crystal & space group & system & method & remark & result & expt. \\
\hline
vanadium indium carbide V$_{2}$InC & P6$_{3}$/mmc & - & vdW-DF & - & calculated bandgap 0.00 eV & - \\
ScNbP2Cl2 & Pm & - & vdW-DF-C09 & - & formation energy -1.23 eV atom⁻¹ & - \\
barium silicide Ba$_{2}$Si & Fm$\bar{3}$m & - & HSE06 hybrid DFT & - & calculated minimum direct energy gap 0.328 eV & - \\
Ti4In2CN & P-3m1 & -1.5% uniaxial strain along [11-20] & MACE-MPA-0 (machine-learned potential) & - & atomic volume 14.8 Å^3/atom & - \\
indium gallium telluride InGaTe$_{2}$ & I4/mcm & biaxially strained by +2.4% in the (001) plane & GGA-PBE & - & min. optical phonon freq. at Γ (imag. as negative) -29.99 1/cm & - \\
Fe-Co-Cu compound FeCo$_{2}$Cu & P4/mmm & - & EAM (force field) & - & c$_{44}$ 93.71 GPa; ν (Hill average) 0.338; longitudinal wave velocity of the polycrystalline aggregate 4.975 km s⁻¹; transverse sound velocity v$_{t}$ of the polycrystalline aggregate 2.460 km s⁻¹; Debye temperature from elastic constants 364.8 K & - \\
tantalum niobium nitride TaNbN$_{2}$ & Imm2 & - & GGA-PBEsol & - & directionally averaged hole effective mass (harmonic mean) 0.162 m0; Hill shear modulus 260.0 GPa; E$_{VRH}$ 625.4 GPa; ν (Hill average) 0.203; longitudinal wave velocity of the polycrystalline aggregate 7.700 km s⁻¹ & - \\
alpha-quartz O$_{2}$Si & P3$_{2}$21 & biaxially strained by -1.5% in the (0001) plane & GGA-PBEsol & - & calculated minimum direct energy gap 6.079 eV & unstrained O2Si (P42/mnm): optical gap 8.75 eV (single crystal, 290 K, optical absorption threshold) \\
GeO$_{6}$SnZn$_{2}$ & R3 & biaxially strained by -2.4% in the (0001) plane & PET-OMat-S (machine-learned potential) & - & atomic volume 10.8 Å^3/atom & - \\
PbVO3 & P4mm & +1.6% biaxial strain in the (110) plane, other dimensions held & r2SCAN meta-GGA & - & calculated bandgap 0.46 eV & - \\
cadmium tin zinc oxide CdSn$_{2}$ZnO$_{4}$ & P4/nmm & - & optB86b-vdW & - & calculated bandgap 1.00 eV & - \\
LiNbO3-type LiO$_{3}$Ta & - & - & GGA-PBEsol & without LO-TO splitting & highest Γ-point phonon frequency 903 1/cm & - \\